First-principles data

- NbAlO4 (F-43m): DFT (r2SCAN) volume 23.6 A^3/atom
- Mg5ZnO6 (P-4m2), at 1.5 GPa: PBEsol+D3(BJ) volume 14.3 A^3/atom
- AgAu (R-3m): SCAN+rVV10 volume 16.8 A^3/atom
- SiC (C2/m), ε_[100] = -2.4%, uniaxial: OFR2 volume 10.7 A^3/atom [measured: unstrained SiC (R3m): volume 10.33 Å³/atom (diffraction)]
- Zn3Mg3S2Te3Se (Cm), ε_[010] = -2%, uniaxial: GAM volume 27.8 A^3/atom
- Li2SiS3 (Cc): DFT (PBEsol) volume 19.1 A^3/atom
- KBiTe2 (R3m), at 3 GPa: rev-vdW-DF2 volume 33.9 A^3/atom
- Rh3PtGa2 (P2/m): SevenNet-l3i5 (machine-learned potential) volume 14.5 A^3/atom